Calculations on La2RhZnC (space group P4/mmm) with GGA-PBEsol yield an elastic constant C33 of 305.5 GPa, an elastic constant C44 of 27.97 GPa, a Drude plasma energy (mean over directions) of 4.393 eV, a Drude plasma energy (in the basal plane) of 3.940 eV, a Drude plasma energy (along c) of 5.180 eV and a resistivity times mean free path, ρλ (mean over directions) of 13.49 10⁻¹⁶ Ω m². With MACE-MPA-0 (machine-learned potential), we obtain for SnNi2Sb (space group P-6m2, #187) (+1.2% biaxial strain in the (0001) plane) a volume of 17.9 Å³/atom. Calculations on NiHf3N (space group Cmcm, #63) with optPBE-vdW yield a density of states within about 0.2 eV of the Fermi level of 0.454 states/eV per atom. With LDA (VWN), we obtain for Ni3FeAl4 (space group P4/mmm) a computed band gap of 0.00 eV. With HSE12, we obtain for ZrV5C6 (space group P4/mmm) a density of states within about 0.4 eV of the Fermi level of 0.380 states/eV per atom. Calculations on ZnPtRhHf (space group I-4m2, #119) with HSE06 hybrid DFT yield a density of states within about 0.2 eV of the Fermi level of 0.228 states/eV per atom, a mean Fermi velocity of 8.939 10⁵ m/s, a shear modulus (Hill average) of 79.67 GPa, a Young's modulus (Hill average) of 210.7 GPa, an elastic constant C11 of 252.8 GPa and an elastic constant C12 of 162.1 GPa. Calculations on CuSnBi (space group F-43m) with GGA-PBEsol (remark: without LO-TO splitting) yield a top optical phonon of 113 cm-1. With r2SCAN meta-GGA, we obtain for Zr2Pt2GaSb (space group I-42d) (+2.4% uniaxial strain along [110]) an energy relative to the unstrained cell of 6.483 meV/atom and a uniaxial stress, positive in tension of 4.194 GPa. Calculations on LuYLi6P4 (space group C2/m, #12) with GGA-PBEsol yield a lowest optical phonon at the zone centre (negative if imaginary) of 96.53 cm⁻¹. With r2SCAN meta-GGA, we obtain for HgCdBe2S4 (space group I-4, #82) (remark: doubtful) a lattice thermal conductivity along the c axis at 300 K of 3.134 W/(m K). Calculations on Sn2Ge9Si (space group P3m1, #156) with SevenNet-0 (machine-learned potential) yield a volume of 25.4 Å³/atom. With r2SCAN meta-GGA, we obtain for Ba2SrIn2O6 (space group C2/m) an energy of formation of -2.21 eV/atom. With N12, we obtain for TiCuB (space group Cmcm) an energy of formation of -0.69 eV/atom. With GGA-PBEsol, we obtain for Zn3Mg2O5 (space group R3m, #160) a shear modulus (Hill average) of 42.43 GPa, a Young's modulus (Hill average) of 115.2 GPa, an elastic constant C11 of 196.8 GPa, an elastic constant C12 of 116.7 GPa and an elastic constant C13 of 90.03 GPa. Calculations on BiInO4 (space group Cmmm, #65) with GGA-PBEsol yield a lowest optical phonon at the zone centre (negative if imaginary) of 56.33 cm⁻¹. With HSE12s, we obtain for scheelite lutetium vanadate (at 10 GPa) a volume of 10.7 Å³/atom. In the lab, LuVO4 (I41/amd) at ambient pressure shows a volume of 12.80 Å³/atom (298 K, diffraction).